The (001) surface plane of monoclinic Zr8O3N2 (C2/m) was studied in r²SCAN, where its surface energy equals 1.8 J/m2.
Within HSE, cubic Sr24Hf3ZrO32 (Pm-3m) is found to have a computed band gap of 5.2 eV.
orthorhombic La2Ni3 (Cmce) was studied in r²SCAN, where its volume equals 19 Å³/atom. Experiment gives La2Ni3 (Cmce) a volume of 19.68 Å³/atom (diffraction).
orthorhombic Ga3O3N (Ima2) was studied in HSE, where its computed band gap equals 2.6 eV.
Within r²SCAN, a S interstitial defect (S_{i}) in cubic Y4CoGa12 (Im-3m) (remark: with the framework broken) is found to have a binding energy of one added S atom of -0.57 eV.
The (110) surface plane of bct triiron boride was studied in r²SCAN, where its work function equals 4.2 eV.
The (001) surface plane of tetragonal Fe7Co4Ga (P4/mmm) was studied in r²SCAN, where its surface energy equals 2.5 J/m2.
Within RPBE, the (210) surface plane of orthorhombic FeNiSi (Pnma) is found to have an adsorption energy of OH by RPBE of -0.54 eV, an adsorption energy of Cl by RPBE of -0.83 eV and an adsorption energy of Cl less that of OH by RPBE of -0.29 eV.
Within HSE, triclinic Sr4BiRuV6O22 (P1) is found to have a computed band gap of 2.0 eV.
triclinic lithium lanthanum tungstate (LiLaW2O8) (P-1) was studied in HSE, where its volume equals 13 Å³/atom.
Within r2SCAN+rVV10, hexagonal C6O3N6 (P6_3/m) is found to have a volume of 14 Å³/atom.
Within r²SCAN, an isolated Sr impurity in monoclinic Co3Ir5 (C2/c) is found to have a heat of solution of Sr of 2.91 eV, a heat of solution of Sr at saturation of 4.05 eV and a change of volume by one atom of Sr of 11.6 Å³.